Q: What does r2SCAN meta-GGA give for ordered Ga₀.₂₅Al₀.₇₅P (P3m1)?
A: The static εr is 10.0.

Task: estimate the GGA-PBEsol result for Y₆C₃Se₂S (C2/m).
Answer: ΔHf -1.28 eV atom⁻¹

Q: What does r²SCAN+rVV10 give for GeS2O8 (C2/m)?
A: The cell volume per atom is 12.3 Å³ per atom.

Q: What does PET-OMAD-S (machine-learned potential) give for ZrSnTe₄ (I-4)?
A: The arithmetic mean of the Voigt and Reuss shear moduli is 7.28 GPa, the Young's modulus (Voigt–Reuss–Hill average) is 18.20 GPa, the elastic tensor component C11 is 15.84 GPa, the elastic tensor component C12 is 6.00 GPa, the elastic tensor component C13 is 11.14 GPa and the elastic tensor component C33 is 31.90 GPa.

Task: estimate the DFT-LDA result for ZnCd4S2Se3 (Imm2).
Answer: hole effective mass mh* harmonically averaged over directions 0.175 m0

Q: What does GGA-PBEsol give for Cs₂Mg₃Zr₂S₈ (P-1) (remark: without LO-TO splitting)?
A: The maximum zone-center phonon frequency (no LO-TO splitting) is 390 cm-1.

Q: What does HSE12 give for TiNbZn2 (P4/mmm) (-2% uniaxial strain along [100])?
A: The computed band gap is 0.00 eV.

Task: estimate the GGA-PBEsol result for AlGeO3 (P-31m).
Answer: ΘD (elastic) 603.9 K

Task: estimate the DFT-LDA result for Ag₃PSe₄ (P-43m) (remark: without LO-TO splitting).
Answer: maximum zone-center phonon frequency (no LO-TO splitting) 348 cm-1

Q: What does GGA-PBEsol give for V₂Ta (P-3m1)?
A: The cell volume per atom is 14.6 Å³ per atom.
Measurements on V2Ta (Fd-3m) find a volume of 15.29 Å³/atom (diffraction).

Q: What does GGA-PBEsol give for Ga3AlP3As (Pmm2)?
A: The cell volume per atom is 20.8 Å³ per atom.

Task: estimate the RPA@r²SCAN result for RbNa₂SbO₄ (I-42m).
Answer: ΔHf -1.80 eV atom⁻¹

Task: estimate the PET-OMAD-S (machine-learned potential) result for BaWAs₃ (C2/m) (remark: without LO-TO splitting).
Answer: maximum zone-center phonon frequency (no LO-TO splitting) 280 cm-1

Task: estimate the GGA-PBEsol result for ordered In₀.₂₅Ga₀.₇₅P (R3m).
Answer: lowest zone-centre optic mode frequency (negative when imaginary) 50.96 cm-1, lattice thermal conductivity (κxx + κyy + κzz)/3 at 300 K 38.74 W/(m·K), κL perpendicular to c at 300 K 43.24 W/(m·K), lattice thermal conductivity κL along c at 300 K 29.75 W/(m·K) and orientation-averaged phonon thermal conductivity at 300 K for isotopically pure material 40.69 W/(m·K)

Q: What does LAK give for B1 baria (remark: doubtful: it includes the strain energy of another functional's geometry)?
A: The structural energy difference relative to the P63/mmc form is -30.26 meV/atom.

Task: estimate the AM05 result for wurtzite magnesium selenide (P6₃mc) (+0.75% biaxial strain in the (11-20) plane).
Answer: computed Eg (direct) 2.634 eV
In the lab, unstrained MgSe (zinc blende, F-43m) shows a band gap of 4.05 eV (300 K).

Q: What does r²SCAN-L give for Mg2TiO4 (Pbam)?
A: The cell volume per atom is 10.2 Å³ per atom.

Q: What does r2SCAN meta-GGA give for ordered Ge₀.₅Si₀.₅O₂ (I4₁md) (+2% uniaxial strain along [110])?
A: The computed Eg (direct) is 3.971 eV.

Q: What does HSE06 hybrid DFT give for LaBiAl2O6 (Imm2) (+3% uniaxial strain along [100], other dimensions held)?
A: The computed band gap is 4.83 eV.

Task: estimate the r2SCAN meta-GGA result for Al8P3As4Sb (Pm).
Answer: electron effective mass m* 0.30 m0

Task: estimate the HSEsol result for ZrPtGe (P-6m2) (remark: doubtful: it includes the strain energy of another functional's geometry).
Answer: structural energy difference relative to the F-43m form 98.00 meV/atom

Q: What does SevenNet-l3i5 (machine-learned potential) give for Rh₂FeSb (I4/mmm) (remark: without LO-TO splitting)?
A: The maximum zone-center phonon frequency (no LO-TO splitting) is 171 cm-1.

Q: What does GGA-PBEsol give for RbBe4As3 (P4/mmm)?
A: The cell volume per atom is 17.6 Å³ per atom.

Task: estimate the r2SCAN meta-GGA result for MgCl₂ (anhydrous magnesium chloride) (I-42d) (remark: doubtful: it relaxed to a cell whose proportions differ from the given one's by over 8%).
Answer: static εr 4.0